Calculated properties

cubic Laves phase Fe2Zr | DFT (r2SCAN) | total magnetic moment per atom 1.19 μB/atom [measured: saturation moment per atom = 1.047 μB (4.2 K, saturation magnetization)]
TlTeF5 (#62) | DFT (r2SCAN) | r2SCAN electronic dielectric constant 2.67
SrSbS3 (#9) | hybrid DFT (HSE06) | theoretical minimum direct band gap 2.48 eV
GaIr2Ba3 (#162) | DFT (r2SCAN) | density ρ 7.69 g/cm3 | energy relative to the most stable decomposition products 6 meV/atom | cohesive energy of the solid 4.28 eV per atom | total density of states (TDOS) at EF 0.61 per eV per atom